cubic Al3InN4 (Pm-3m, #221) by DFT (LDA) => volume 9.4 Å³ per atom
HfZrN2 (P-6m2), -0.75% uniaxial strain along [1-100] by DFT-PBEsol => volume 11.5 Å³ per atom
bcc Fe by DFT (r2SCAN) => volume 11.7 Å³ per atom; vs experimental value: volume = 11.64 Å³/atom (10 K, diffraction)
hexagonal MgZnSe2 (P63mc, #186) by DFT-PBE => volume 25.3 Å³ per atom
hexagonal TiS (P-6m2, #187), ε_[0001] = -1%, uniaxial by DFT-PBE => volume 14.8 Å³ per atom; vs experimental value: unstrained TiS (R-3m): volume = 14.86 Å³/atom (diffraction)
TiPdZn2 (Fm-3m) by DFT-PBEsol => volume 14.0 Å³ per atom
WTi2VSi4 (Pmm2), -1.5% biaxial strain in the (001) plane by SevenNet-l3i5 (machine-learned potential) (remark: doubtful: it relaxed to a cell whose proportions differ from the given one's by over 8%) => volume 14.1 Å³ per atom
monoclinic HfZrSn2S8 (Pm, #6) by PET-OMAD-S+D3(BJ) (machine-learned potential) => volume 20.8 Å³ per atom
tetragonal BaCuHfO4 (I4mm, #107) by DFT-PBEsol => volume 13.1 Å³ per atom
monoclinic SnSi7 (P21/m, #11), ε_[001] = -0.8%, uniaxial by DFT (LDA) => volume 21.1 Å³ per atom
rhombohedral SrAl2TiO6 (R32, #155), at a pressure of 7.5 GPa by SevenNet-0+D3(BJ) (machine-learned potential) => volume 9.7 Å³ per atom
hexagonal Hf2Al3C4 (P63/mmc, #194) by DFT-PBE => volume 11.9 Å³ per atom
monoclinic YNbO4 (P21/c, #14) by PET-OMAD-S (machine-learned potential) => volume 13.0 Å³ per atom; vs experimental value: YNbO4 (C2/c): volume = 12.22 Å³/atom (diffraction)
spinel CdGa2O4 (Fd-3m, #227) by GFN1-xTB (tight binding) => volume 12.3 Å³ per atom
orthorhombic Hf3ZrO8 (Amm2, #38), +0.75% isotropic strain within the (001) plane by DFT-PBE => volume 11.4 Å³ per atom
rhombohedral GaAl2B2N5 (R3m, #160) by DFT (r2SCAN) => volume 8.8 Å³ per atom
orthorhombic HfZr2TiO8 (C222, #21), ε_[100] = -2%, uniaxial by MACE-MPA-0 (machine-learned potential) => volume 14.0 Å³ per atom
cubic Ni3Au (Pm-3m, #221) by AM05 => volume 12.0 Å³ per atom
trigonal SnGeSi2O8 (P3, #143), +2.4% isotropic strain within the (0001) plane by MACE-MPA-0 (machine-learned potential) => volume 19.1 Å³ per atom
cubic AlGe2TaO6 (Fm-3m, #225), at a pressure of 4 GPa by PET-MAD-S 1.6 (machine-learned potential) => volume 11.1 Å³ per atom
trigonal GeBi4Te7 (P-3m1, #164), at a pressure of 4 GPa by rev-vdW-DF2 => volume 30.6 Å³ per atom
Pb2SeTe (R-3m), at 2 GPa by PET-MAD-S 1.6 (machine-learned potential) => volume 31.0 Å³ per atom
cubic SiBr4 (P-43m, #215) by PET-OMat-S+D3(BJ) (machine-learned potential) => volume 35.5 Å³ per atom; vs experimental value: SiBr4 (P21/c): volume = 33.91 Å³/atom (147 K, diffraction)
RhCoCuAl (F-43m) by MACE-MPA-0 (machine-learned potential) => volume 12.6 Å³ per atom
tetragonal Ti5CN4 (I4/m, #87) by DFT (r2SCAN) => volume 9.6 Å³ per atom
Cd2SeTe (P3m1) by DFT-PBEsol => volume 30.9 Å³ per atom
trigonal Ag3IBr2 (P-3m1, #164) by AM05 => volume 24.6 Å³ per atom
rhombohedral KLiNb2O6 (R3m, #160), +0.8% isotropic strain within the (0001) plane by DFT-PBE => volume 17.4 Å³ per atom
orthorhombic Na2GeO3 (Cmc21, #36), at a pressure of 10 GPa by DFT-PBEsol => volume 12.3 Å³ per atom; vs experimental value: Na2GeO3 (Cmc21) at ambient pressure: volume = 13.78 Å³/atom (diffraction)
hexagonal MoN (P63/mmc, #194), -2% isotropic strain within the (0001) plane by MACE-MPA-0 (machine-learned potential) => volume 9.7 Å³ per atom; vs experimental value: unstrained MoN (P63mc): volume = 10.01 Å³/atom (diffraction)
hexagonal WHfS2Se2 (P-6m2, #187) by PBE+D3(BJ) => volume 20.5 Å³ per atom
MoMn6Co (P-6m2) by vdW-DF-cx => volume 11.1 Å³ per atom